Calculated properties

BiF₃ (Fm-3m) by PET-OMAD-S (machine-learned potential) (remark: without LO-TO splitting) → highest optical phonon frequency at Γ 345 cm⁻¹
GaIn₃As₄ (R3m), under biaxial strain of +1.6% in the (0001) plane by MACE-MPA-0 (machine-learned potential) (remark: without LO-TO splitting) → highest optical phonon frequency at Γ 228 cm⁻¹
CsCl-type PdAl, ε_[110] = +1.6%, uniaxial by DFT (PBEsol) (remark: without LO-TO splitting) → highest optical phonon frequency at Γ 247 cm⁻¹
B₅NP₂As₂ (R3m) by PET-MAD-S 1.6 (machine-learned potential) (remark: without LO-TO splitting) → highest optical phonon frequency at Γ 999 cm⁻¹
cubic ZrBaO₃, under biaxial strain of -3% in the (001) plane by DFT (PBE) (remark: without LO-TO splitting) → highest optical phonon frequency at Γ 567 cm⁻¹; vs expt.: unstrained ZrBaO3 (cubic perovskite, Pm-3m): highest zone-centre phonon = 516 cm⁻¹ (single crystal, infrared reflectivity with Kramers-Kronig analysis)
SnGeSe₂, ultrathin sheet by MACE-MPA-0 (machine-learned potential) (remark: without LO-TO splitting) → highest optical phonon frequency at Γ 214 cm⁻¹
LuYCl₆, ultrathin sheet, biaxially strained in plane by +1.5% by DFT (PBEsol) (remark: without LO-TO splitting) → highest optical phonon frequency at Γ 288 cm⁻¹
MoTe2, sheet by DFT (PBE) (remark: without LO-TO splitting) → highest optical phonon frequency at Γ 285 cm⁻¹
TeO₃ (R-3c), at p = 10 GPa by DFT (PBE) (remark: without LO-TO splitting) → highest optical phonon frequency at Γ 810 cm⁻¹
NbTa (Cmmm) by DFT (PBEsol) (remark: without LO-TO splitting) → highest optical phonon frequency at Γ 172 cm⁻¹
LaMg₂SbO₆ (R-3) by MACE-MPA-0 (machine-learned potential) (remark: without LO-TO splitting) → highest optical phonon frequency at Γ 677 cm⁻¹
Se (P3₁21), under biaxial strain of +2% in the (0001) plane by PBE+D3(BJ) (remark: without LO-TO splitting) → highest optical phonon frequency at Γ 207 cm⁻¹; vs expt.: unstrained Se (trigonal, P3121): highest zone-centre phonon = 237 cm⁻¹ (A1 Raman)
wurtzite ZnS (P6₃mc) by r2SCAN meta-GGA (remark: without LO-TO splitting) → highest optical phonon frequency at Γ 342 cm⁻¹; vs expt.: ZnS (F-43m): highest zone-centre phonon = 277 cm⁻¹ (Raman scattering at room temperature)
Sn₂Hf₂S₇Te (Cm) by PET-OMAD-S (machine-learned potential) (remark: without LO-TO splitting) → highest optical phonon frequency at Γ 316 cm⁻¹
TiHfN₂ (P4/mmm), fixed HfZrN₂ cell by DFT (PBE) (remark: without LO-TO splitting) → highest optical phonon frequency at Γ 438 cm⁻¹
BiInC₃N₆ (R3c) by DFT (PBEsol) (remark: without LO-TO splitting) → highest optical phonon frequency at Γ 2195 cm⁻¹
trigonal Te, ε_[1-100] = -4.5%, uniaxial by r2SCAN+rVV10 (remark: without LO-TO splitting) → highest optical phonon frequency at Γ 136 cm⁻¹; vs expt.: unstrained Te (P3221): highest zone-centre phonon = 141 cm⁻¹ (Raman at room temperature)
AlInAsSb (P3m1) by DFT (PBEsol) (remark: without LO-TO splitting) → highest optical phonon frequency at Γ 294 cm⁻¹
cubic ReO₃ by PET-OMat-S (machine-learned potential) (remark: without LO-TO splitting) → highest optical phonon frequency at Γ 682 cm⁻¹
ZnMgO₂ (Pmc2₁), +2% uniaxial deformation along [100], cell otherwise fixed by DFT (PBEsol) (remark: without LO-TO splitting) → highest optical phonon frequency at Γ 527 cm⁻¹
NbCrN₂ (R-3m) by MACE-MPA-0 (machine-learned potential) (remark: without LO-TO splitting) → highest optical phonon frequency at Γ 481 cm⁻¹
NbAl2 (I4/mmm), at 6 GPa by DFT (PBEsol) (remark: without LO-TO splitting) → highest optical phonon frequency at Γ 352 cm⁻¹
ZnCdTe₂ (R3m) by DFT (PBEsol) (remark: without LO-TO splitting) → highest optical phonon frequency at Γ 176 cm⁻¹
Ca₂NH (P-3m1) by DFT (PBE) (remark: without LO-TO splitting) → highest optical phonon frequency at Γ 738 cm⁻¹
Pd₄GeSi (P-6m2) by MACE-MPA-0 (machine-learned potential) (remark: without LO-TO splitting) → highest optical phonon frequency at Γ 265 cm⁻¹
NaAgBr₂ (R-3m) by DFT (PBEsol) (remark: without LO-TO splitting) → highest optical phonon frequency at Γ 160 cm⁻¹
SrCaNF (R3m), under biaxial strain of +1% in the (0001) plane by DFT (PBEsol) (remark: without LO-TO splitting) → highest optical phonon frequency at Γ 442 cm⁻¹
greenockite (CdS), under biaxial strain of +0.75% in the (0001) plane by DFT (PBE) (remark: without LO-TO splitting) → highest optical phonon frequency at Γ 278 cm⁻¹; vs expt.: CdS (F-43m): highest zone-centre phonon = 246 cm⁻¹ (film, 4.1 nm, 100 K, in situ resonant Raman)
Sn3Si5 (P-43m) by GFN1-xTB (tight binding) (remark: without LO-TO splitting) → highest optical phonon frequency at Γ 436 cm⁻¹
TiSiC₂ (P6₃mc), under biaxial strain of -1% in the (0001) plane by DFT (PBE) (remark: without LO-TO splitting) → highest optical phonon frequency at Γ 788 cm⁻¹
RbSbF₆ (R-3) by r2SCAN meta-GGA (remark: without LO-TO splitting) → highest optical phonon frequency at Γ 638 cm⁻¹
Nb₃W (P4/mmm), (100) plane strained biaxially by +1.6%, remaining dimensions unchanged by DFT (PBEsol) (remark: without LO-TO splitting) → highest optical phonon frequency at Γ 230 cm⁻¹